Simulation summary

α-MgLiN in F-43m
functional: PET-OMat-S (machine-learned potential)
volume: 10.5 Å³/atom

α-Sn
functional: LDA
volume: 34.2 Å³/atom
experimental value: volume = 34.19 Å³/atom (diffraction)